Within MACE-MPA-0 (machine-learned potential), half-Heusler BiHoNi is found to have a V/N of 22.7 Å3/atom. Within r2SCAN, I₆In₂NaY in R3, No. 146 is found to have a m_e* of 1.45 mₑ. Within LDA, C₂H₃As in Cmc2₁, No. 36 is found to have a reciprocal of the direction-averaged inverse hole effective mass of 1.499 mₑ. La2Mn17 in R-3m was studied in PET-OMat-S (machine-learned potential), where its C44 equals 62.04 GPa, its VRH Poisson's ratio equals 0.263, its longitudinal wave velocity of the polycrystalline aggregate equals 4.945 km s⁻¹, its transverse acoustic velocity v_T in polycrystalline form equals 2.806 km s⁻¹ and its θ_D from the mean sound velocity equals 388.6 K. Within TM, Hf2Pt2Co2ZnGa in P-4m2 (+2.25% uniaxial strain along [110], other dimensions held) is found to have a net magnetization of 0.37 μB per atom. RhSnTa₄ in I422, No. 97 was studied in PBEsol+DMFT, where its max. long-lived d moment (PM state) equals 0.014 μ_B, its largest instantaneous d-electron local moment equals 1.254 μ_B and its quasiparticle mass renormalisation equals 1.011. Within BLYP, Ta3TiMn8Al4 in Pm-3m is found to have a net magnetization of 0.56 μB per atom. Within PBEsol+DMFT, C6H18Cr2N12 in R-3 (+0.8% uniaxial strain along [1-100]) is found to have a max. long-lived d moment (PM state) of 3.102 μ_B and a largest instantaneous d-electron local moment of 3.257 μ_B. GeRu₂Si in P2₁, No. 4 was studied in PBEsol, where its θ_D from the mean sound velocity equals 453.4 K. Pt₃Si in Pm3̄m, No. 221 was studied in LDA, where its calculated energy gap equals 0.00 eV. Sc8Fe2InGa5 in I4/mmm was studied in r2SCAN+rVV10, where its V/N equals 17.9 Å3/atom. When CuGa3Nd (I4mm) is measured, the ordered moment is 2.33 μB (single crystal, for Nd, 0.3 K, single-crystal neutron diffraction). CuGa₃Nd in I4mm, No. 107 was studied in HSE06, where its DOS within ~0.2 eV of E_F equals 0.252 states/eV per atom, its spin polarization around the Fermi energy equals -1.86 % and its maximum atom-resolved spin moment equals 3.054 μ_B. CaAlCl5 in C2/c (on the lattice of CaTiCl5) was studied in r2SCAN, where its reciprocal of the direction-averaged inverse hole effective mass equals 2.081 mₑ. Within HSE06, AgAlCdTe₃ in Cm, No. 8 (+1.6% biaxial strain in the (001) plane, other dimensions held) is found to have a m_e* of 0.13 mₑ. Within HSE12s, Fe7Pt in I4/mmm is found to have a net magnetization of 2.74 μB per atom. Within r2SCAN, CuPd₂Sn in Fm3̄m, No. 225 is found to have a heat of formation of -0.39 eV per atom. Within r2SCAN, C2Si3 in Imma (at 1.5 GPa) is found to have a longest center-to-vertex distance in the Si coordination polyhedron of 1.901 Å and a volumetric strain of -1.007 %. Pt4Al5In in Cm was studied in PBEsol, where its DOS within ~0.2 eV of E_F equals 0.178 states/eV per atom. F₆KRb₂Ru in Fm3̄m, No. 225 was studied in PBEsol, where its net magnetization equals 0.10 μB per atom. When Ag2Se (phase not stated) is measured, the band gap is 0.15 eV (298 K, direct). Ag₂Se (silver selenide) in Cmcm, No. 63 was studied in HSE06, where its calculated energy gap equals 1.44 eV. Within LDA, Y5NiSe4 in I4/m is found to have a DOS within ~0.2 eV of E_F of 0.698 states/eV per atom. KScSe₂ in P4/mbm, No. 127 was studied in evGW0@r2SCAN, where its calculated energy gap equals 2.59 eV. Al₃Fe₂RhZr₃ in P6̄2m, No. 189 was studied in HSE06, where its heat of formation equals -0.33 eV per atom. Cl₅STl₂V in I4mm, No. 107 (on the lattice of Tl2TaSCl5) was studied in PBEsol, where its calculated energy gap equals 0.65 eV.